Computed values

| crystal | space group | method | remark | result | lab value |
|---|---|---|---|---|---|
| rhombohedral F6LiRh | R-3 | r2SCAN | - | volume 12 Å³/atom | volume = 12.33 Å³/atom (diffraction) |
| orthorhombic Nb2NiOs5 | Cmcm | r2SCAN | - | volume 14 Å³/atom | - |
| monoclinic INa2NiO6 | C2/c | r2SCAN+U | the magnetic order is undecided | largest atomic moment 1.00 μB; magnetisation 0.10 T; lead of parallel spins over the best other order 0.0 meV per magnetic atom | - |
| orthorhombic BNb3Si3Ta2 | Cmcm | PBE | - | formation energy -0.7 eV/atom | - |
| tetragonal CaCsSb | P4/nmm | r2SCAN | - | density 3.74 g/cm³; energy above competing phases -132 meV/atom; cohesive energy 2.80 eV/atom | - |
| monoclinic CoF5LiNi | C2/c | r2SCAN+U | - | largest atomic moment 2.62 μB; magnetisation 0.00 T; lead of parallel spins over the best other order -4 meV per magnetic atom | - |
| tetragonal AlLi8 | I4/mmm | PBE | - | density 0.82 g/cm³; energy above competing phases 19 meV/atom; cohesive energy 1.85 eV/atom; states at Fermi level 0.43 per eV per atom | - |
| orthorhombic FeMnRe6 | Cmcm | PBEsol | - | volume 14 Å³/atom | - |
| monoclinic Ba2La2O9Th2 | C2/m | r2SCAN | - | calculated least direct gap 2.80 eV | - |
| Ti(SeO3)2 | P21 | r2SCAN+rVV10 | - | density 4.13 g/cm³; energy above competing phases 10 meV/atom; cohesive energy 4.71 eV/atom | - |
| NaMnInS3 | Cmcm | r2SCAN | - | density 3.63 g/cm³; energy above competing phases 115 meV/atom; cohesive energy 3.59 eV/atom | - |
| alpha-As2Te3 | C2/m | r2SCAN+rVV10 | - | energy given off on taking up O2 4.31 eV per molecule; mass that the first step takes up as O2 9.0 % | - |